| Crystal | Symmetry | System | Method | Remark | Result | lab value |
|---|---|---|---|---|---|---|
| TiMoN2 | Pmm2 | - | SevenNet-l3i5 (machine-learned potential) | - | volume per atom 10 Å³/atom | - |
| MoSSe | P-6m2 | +6.75% shear strain between [11-20] and [1-100] | GFN1-xTB (tight binding) | without LO-TO splitting | ω_max(Γ) 390 cm⁻¹ | MoSSe (P3m1): highest zone-centre phonon = 442 cm⁻¹ (film, 1 layer, 10 K, Raman) |
| NiSBr | - | sheet | DFT-LDA | - | work function Φ 5.5 eV | - |
| Li6CdCl8 | Fm-3m | - | GGA-PBE | - | E_form -1.7 eV atom⁻¹ | - |
| CuScO2 | P4/mmm | - | LAK | doubtful: it includes the strain energy of another functional's geometry | E_form -2.0 eV atom⁻¹ | - |
| Pb3GeSn2 | Imm2 | - | GGA-PBE | - | density of states N(E) averaged over approximately EF ± 0.2 eV 0.200 states/eV per atom | - |
| Li2Ni3Ga | R-3m | +2% biaxial strain in the (10-10) plane | GGA-PBEsol | - | volume per atom 13 Å³/atom | - |
| Na2MnSnTe4 | Cm | - | DFT-LDA | - | density of states N(E) averaged over approximately EF ± 0.2 eV 0.425 states/eV per atom; spin polarization near the Fermi level 37.57 %; largest atomic spin magnetic moment 3.514 μB | - |
| Cd2STe | P3m1 | +4.5% biaxial strain in the (0001) plane | Stillinger-Weber (force field) | without LO-TO splitting | ω_max(Γ) 324 cm⁻¹ | - |
| ZrScInC | P-6m2 | - | r2SCAN meta-GGA | - | density of states N(E) averaged over approximately EF ± 0.2 eV 0.546 states/eV per atom | - |
| ZrNbSi2 | Pm | - | MACE-MPA-0 (machine-learned potential) | - | volume per atom 16 Å³/atom | - |
| VTi3Si2Ge2 | Pm | - | LAK | doubtful: it includes the strain energy of another functional's geometry | E_form -0.5 eV atom⁻¹ | - |
| Sn3Ge | C2/c | -3.6% biaxial strain in the (001) plane, other dimensions held | GGA-PBEsol | doubtful | E(ε) − E(0) 30.43 meV/atom | - |
| Na2ZnSiO4 | Pc | +1.2% biaxial strain in the (001) plane | r2SCAN meta-GGA | doubtful | directionally averaged hole effective mass (harmonic mean) 4.492 mₑ | - |
| WMo3SeTe7 | P3m1 | +1.5% biaxial strain in the (0001) plane | rVV10 | doubtful: the gap is so narrow that the bands may be inverted | electron effective mass m* 0.51 mₑ | - |
| Co3NiSi8 | Pmmm | +2% biaxial strain in the (001) plane | GGA-PBEsol | doubtful: the average over energy may be far from the value at the Fermi level itself, and can even change the other way | density of states N(E) averaged over approximately EF ± 0.4 eV 0.276 states/eV per atom | - |